Computed values

Sr₂H₂IBr (P4mm, tetragonal) was studied in r2SCAN+rVV10 (remark: without LO-TO splitting), where its highest zone-center phonon frequency equals 926 cm-1. Within DFT-r2SCAN, Li₃NbO₄ (trilithium niobate) (I4̄2m, tetragonal) (remark: without LO-TO splitting) is found to have a highest zone-center phonon frequency of 815 cm-1. Within DFT-r2SCAN, RhSbTe (P2₁3, cubic) (remark: without LO-TO splitting) is found to have a highest zone-center phonon frequency of 217 cm-1. Within DFT-HSE06, FeTiS (F4̄3m, cubic) (remark: without LO-TO splitting) is found to have a highest zone-center phonon frequency of 329 cm-1. Within r2SCAN+rVV10, Rb₂PtSe₂ (Immm, orthorhombic) (remark: without LO-TO splitting) is found to have a highest zone-center phonon frequency of 216 cm-1. Sr₂BiTaO₆ (C2/m, monoclinic) was studied in DFT-r2SCAN (remark: without LO-TO splitting), where its highest zone-center phonon frequency equals 768 cm-1. Within DFT-r2SCAN, Cs2GaF5 (P4/mmm) (remark: without LO-TO splitting) is found to have a highest zone-center phonon frequency of 508 cm-1. BaCl₂ (barium dichloride) (P4/nmm, tetragonal) was studied in DFT-r2SCAN (remark: without LO-TO splitting), where its highest zone-center phonon frequency equals 215 cm-1. Pb2CdO2I2 (C2/m) was studied in r2SCAN+rVV10 (remark: without LO-TO splitting), where its highest zone-center phonon frequency equals 427 cm-1. LiBeP (P6₃/mmc, hexagonal) was studied in DFT-HSE06 (remark: without LO-TO splitting), where its highest zone-center phonon frequency equals 710 cm-1. In experiments on PbF2 (Fm-3m), the highest zone-centre phonon is 257 cm⁻¹ (300 K, Raman scattering). PbF2 (Amm2) was studied in DFT-r2SCAN (remark: without LO-TO splitting), where its highest zone-center phonon frequency equals 357 cm-1. NaPa₃O₈ (Cmmm, orthorhombic) was studied in r2SCAN+rVV10 (remark: without LO-TO splitting), where its highest zone-center phonon frequency equals 674 cm-1. Ca₂LuBiO₆ (R3̄, rhombohedral) was studied in r2SCAN+rVV10 (remark: without LO-TO splitting), where its highest zone-center phonon frequency equals 672 cm-1. Within r2SCAN+rVV10, RaPbHf₂S₆ (R3, rhombohedral) (remark: without LO-TO splitting) is found to have a highest zone-center phonon frequency of 439 cm-1. Within r2SCAN+rVV10, Rb₂SiAs₂ (Ibam, orthorhombic) (remark: without LO-TO splitting) is found to have a highest zone-center phonon frequency of 415 cm-1. elpasolite Cs₂NaScF₆ was studied in DFT-r2SCAN (remark: without LO-TO splitting), where its highest zone-center phonon frequency equals 481 cm-1. Bi₄Re₂O₁₃ (P2₁, monoclinic) was studied in DFT-r2SCAN (remark: without LO-TO splitting), where its highest zone-center phonon frequency equals 992 cm-1. Within r2SCAN+rVV10, Ca(SCN)₂ (calcium thiocyanate) (C2/m, monoclinic) (remark: without LO-TO splitting) is found to have a highest zone-center phonon frequency of 2093 cm-1. Pt₂P₃S (P1̄, triclinic) was studied in DFT-r2SCAN (remark: without LO-TO splitting), where its highest zone-center phonon frequency equals 502 cm-1. Within DFT-r2SCAN, RbTaO₃ (rubidium tantalate) (R3̄, rhombohedral) (remark: without LO-TO splitting) is found to have a highest zone-center phonon frequency of 785 cm-1. ZnGaSbTe (R3m, rhombohedral) was studied in r2SCAN+rVV10 (remark: without LO-TO splitting), where its highest zone-center phonon frequency equals 228 cm-1. Within DFT-r2SCAN, iridarsenite (iridium diarsenide) (remark: without LO-TO splitting) is found to have a highest zone-center phonon frequency of 318 cm-1. Within DFT-r2SCAN, CaSnSe2 (R-3m) (remark: without LO-TO splitting) is found to have a highest zone-center phonon frequency of 204 cm-1. CaBiO₂Cl (P2₁/m, monoclinic) was studied in DFT-HSE06 (remark: without LO-TO splitting), where its highest zone-center phonon frequency equals 602 cm-1.